{"compound": "ordered GeS0.4Se0.2Te0.4(010) surface", "space_group": "Cm", "system": "5.9 Å film", "method": "hybrid DFT (HSE06)", "calculated minimum direct band gap [eV]": 0.823}
{"compound": "BaTa2O6(10-11) surface", "space_group": "P-31m", "system": "10.7 Å film", "method": "DFT (r2SCAN)", "calculated minimum direct band gap [eV]": 4.932, "measured": "bulk BaTa2O6 (tetragonal, P4/mbm): band gap 3.8 eV"}
{"compound": "Pb4SnSe5(100) surface", "space_group": "C2/m", "system": "6.2 Å film", "method": "HSE12", "calculated minimum direct band gap [eV]": 1.180}
{"compound": "CsLiPbSe2", "system": "(001) film, about 10 Å thick (on the ordered crystal's own axes), with Tl for the outermost Cs", "method": "HSE12", "calculated minimum direct band gap [eV]": 1.882}
{"compound": "Pb2CdI6", "space_group": "P-31m", "method": "HSE12", "calculated minimum direct band gap [eV]": 3.552}
{"compound": "BaInTaO5(110) surface", "space_group": "C2/c", "system": "11.0 Å film", "method": "hybrid DFT (HSE06)", "calculated minimum direct band gap [eV]": 4.262}
{"compound": "LaNbO4", "space_group": "Cmc21", "method": "r2SCAN+D3(BJ)", "calculated minimum direct band gap [eV]": 3.521, "measured": "LaNbO4 (monoclinic fergusonite, C2/c): band gap 4.35 eV (powder, UV-vis diffuse reflectance)"}
{"compound": "ZrSnTe4", "space_group": "Cmc21", "method": "r2SCAN+D3(BJ)", "calculated minimum direct band gap [eV]": 0.415}
{"compound": "Ba2SiO4", "space_group": "P21/m", "method": "hybrid DFT (HSE06)", "calculated minimum direct band gap [eV]": 6.013}
{"compound": "HfNH(110) surface", "space_group": "F-43m", "system": "8.7 Å film", "method": "DFT (PBEsol)", "calculated minimum direct band gap [eV]": 1.577}
{"compound": "HgZn2S2Se", "space_group": "P3m1", "system": "(11-20) surface, 9.9 Å film", "method": "HISS+SOC", "calculated minimum direct band gap [eV]": 2.663}
{"compound": "Ag2HfCl6", "space_group": "P-31m", "system": "nanosheet, 1 layer", "method": "HSE06+D3", "calculated minimum direct band gap [eV]": 4.273}